Calculated properties

CaZnO2 [Pmmn], -1.2% biaxial strain in the (001) plane
functional: HSE06@PBE
calculated smallest direct gap: 4.773 eV

Ca3HfSnO7 [I4mm]
functional: evGW0@r²SCAN
calculated smallest direct gap: 5.620 eV

ZnSnSSe [P63mc], +1% biaxial strain in the (0001) plane, other dimensions held
functional: revM11
calculated smallest direct gap: 5.356 eV

ordered Sb2S0.5Se0.5Te2 [Cm]
functional: r²SCAN+rVV10
calculated smallest direct gap: 0.518 eV

2H-molybdenum ditelluride, +1.5% biaxial strain in the (11-20) plane, other dimensions held
functional: r²SCAN+rVV10
calculated smallest direct gap: 1.039 eV
lab value: MoTe2 (P63/mmc): smallest direct gap 1.06 eV (roughly, as the A exciton's energy, at an unstated temperature, by spectroscopic ellipsometry, on exfoliated multilayer flakes)

Li7TaO6 [R3], +0.5% biaxial strain in the (10-10) plane
functional: DD-r²SCANH
calculated smallest direct gap: 7.795 eV

La3CuSnSe7 [P63], +1% biaxial strain in the (0001) plane
functional: PBEsol0
calculated smallest direct gap: 3.044 eV

KInS2 [Pna21]
functional: revPBE0
calculated smallest direct gap: 3.917 eV

trigonal selenium, +1.5% uniaxial strain along [11-20]
functional: MS2
calculated smallest direct gap: 1.392 eV
lab value: unstrained Se (P3221): smallest direct gap 1.95 eV (at an unstated temperature)

NaAuO2 [Cmcm]
functional: AM05
calculated smallest direct gap: 1.538 eV

Rb2TlPO4 [Imm2], on the lattice of K2TlPO4
functional: GW (G0W0@r²SCAN)
calculated smallest direct gap: 6.069 eV
median energy of the optical transitions: 12.52 eV

TlVF8 [Amm2], -1% uniaxial strain along [001]
functional: M06-SX
calculated smallest direct gap: 4.726 eV

C2H6N10S2 [P-1], +1% biaxial strain in the (001) plane, other dimensions held
functional: HLE16
calculated smallest direct gap: 2.567 eV

Ga3AlTeSe3 [P3m1], at 1 GPa
functional: LDA
calculated smallest direct gap: 0.463 eV

CdZnGeSe4 [I-4], -4.5% biaxial strain in the (001) plane
functional: HSE06
calculated smallest direct gap: 1.867 eV
energy relative to the unstrained cell: 28.36 meV/atom
mean in-plane stress, positive in tension: -4.106 GPa

alpha-Bi2O3 [P21/c], -1% uniaxial strain along [100]
functional: evGW0@r²SCAN
calculated smallest direct gap: 3.607 eV
lab value: unstrained Bi2O3 (β, tetragonal, P-421c): band gap 2.58 eV

chalcopyrite cadmium germanium arsenide [I-42d], -3.6% biaxial strain in the (100) plane
functional: HSE06
calculated smallest direct gap: 0.575 eV
lab value: unstrained CdGeAs2 (I-42d): band gap 0.57 eV

C10H10Cl4N2Zn [P21/c]
functional: LDA
calculated smallest direct gap: 2.067 eV

BaSe [P63/mmc]
functional: HSE06
calculated smallest direct gap: 2.828 eV
lab value: BaSe (NaCl structure, Fm-3m): smallest direct gap 3.66 eV (2 K, at X)

C6H12N2PdS4 [P-1], -2% biaxial strain in the (100) plane
functional: HSE06+D3
calculated smallest direct gap: 3.533 eV
energy relative to the unstrained cell: 0.431 meV/atom
mean in-plane stress, positive in tension: -0.225 GPa

As2S3 [P-1], +2% biaxial strain in the (001) plane
functional: r²SCAN+D3(BJ)
calculated smallest direct gap: 2.332 eV
lab value: unstrained As2S3 (phase not stated): smallest direct gap 2.9 eV (single crystal, 10 K, strong direct-transition edge, optical absorption)

Rb3AlF6 [I4/mmm]
functional: GW (G0W0@HSE06)
calculated smallest direct gap: 9.813 eV

ordered In0.875Ga0.125Se0.5S0.5 [P3m1], at 0.5 GPa
functional: HSE06+D3
calculated smallest direct gap: 1.416 eV

SnSb4Te7 [P-3m1]
functional: vdW-DF2
calculated smallest direct gap: 0.232 eV

C3H9ClSi [P21/m], at 4 GPa
functional: HSE06+D3
calculated smallest direct gap: 7.683 eV
hole mass (harmonic mean over directions): 1.419 m_e

BaCa5ZrO8 [Immm]
functional: HSE06
calculated smallest direct gap: 5.056 eV

orthorhombic tin monoselenide [Pnma], +6.75% shear strain between [100] and [001]
functional: SG4
calculated smallest direct gap: 0.746 eV
lab value: unstrained SnSe (orthorhombic (GeS-type, Pnma)): smallest direct gap 1.07 eV (single crystal, 20 K, photoreflectance)

C5H4N2O2 [P21/m]
functional: HSE06+D3
calculated smallest direct gap: 4.429 eV

orthorhombic-I zirconium dioxide, +0.8% biaxial strain in the (001) plane
functional: HSE06
calculated smallest direct gap: 5.508 eV
lab value: unstrained ZrO2 (monoclinic, P21/c): smallest direct gap 5.3 eV (electron energy loss spectroscopy)

Fr2KGaCl6 [Fm-3m]
functional: LDA
calculated smallest direct gap: 3.071 eV

MgCd5ZnTe7 [R3m], +2% uniaxial strain along [11-20], other dimensions held
functional: r²SCAN
calculated smallest direct gap: 1.171 eV

CdBe4S3Te2 [Imm2], +2.25% shear strain between [001] and [100]
functional: HSE06
calculated smallest direct gap: 2.101 eV
energy relative to the unstrained cell: 1.522 meV/atom
shear stress: 1.121 GPa